Calculated properties

geikielite (magnesium titanate), at 10 GPa by PBEsol (remark: without LO-TO splitting) → highest optical phonon frequency at Γ 740 cm-1 [observed: MgTiO3 (R-3) at ambient pressure: highest zone-centre phonon 714 cm⁻¹ (powder, 293 K, Raman spectroscopy)]
ordered SnS0.5Te0.5 [P4/mmm, tetragonal], at 1 GPa by PBE (remark: without LO-TO splitting) → highest optical phonon frequency at Γ 103 cm-1
LaScY2O6 [R3, rhombohedral], on the lattice of LaScBi2O6 by PBE (remark: without LO-TO splitting) → highest optical phonon frequency at Γ 504 cm-1
ordered W0.5Mo0.5S1.5Se0.5 [P3m1, trigonal], +1.5% biaxial strain in the (0001) plane by PBE+D3(BJ) (remark: without LO-TO splitting) → highest optical phonon frequency at Γ 437 cm-1
Y2O3 [R3m] by PET-OMat-S+D3(BJ) (machine-learned potential) (remark: without LO-TO splitting) → highest optical phonon frequency at Γ 576 cm-1 [observed: Y2O3 (Ia-3): highest zone-centre phonon 592 cm⁻¹ (powder, Raman)]
MnPbO4 [Cmmm, orthorhombic] by PET-OMat-S (machine-learned potential) (remark: without LO-TO splitting) → highest optical phonon frequency at Γ 632 cm-1
ordered K0.5Li0.5Ta0.5Nb0.5Se3 [R3, rhombohedral] by SevenNet-0+D3(BJ) (machine-learned potential) (remark: without LO-TO splitting) → highest optical phonon frequency at Γ 278 cm-1
wurtzite InP [P63mc], +1.5% uniaxial strain along [0001] by PBE (remark: without LO-TO splitting) → highest optical phonon frequency at Γ 308 cm-1 [observed: unstrained InP (zinc blende, F-43m): highest zone-centre phonon 302 cm⁻¹ (confocal micro-Raman)]
SrSe2 [I4/mmm, tetragonal], on the lattice of CaSe2 by PBE+D3(BJ) (remark: without LO-TO splitting) → highest optical phonon frequency at Γ 228 cm-1
rock-salt cesium iodide, -1.5% biaxial strain in the (001) plane by LAK (remark: without LO-TO splitting) → highest optical phonon frequency at Γ 78 cm-1 [observed: unstrained CsI (Pm-3m): highest zone-centre phonon 63.71 cm⁻¹ (measured phonon dispersion)]
ZrSi5C6 [P3m1, trigonal] by PBE (remark: without LO-TO splitting) → highest optical phonon frequency at Γ 882 cm-1
LuAl3O6 [R3] by SevenNet-0 (machine-learned potential) (remark: without LO-TO splitting) → highest optical phonon frequency at Γ 717 cm-1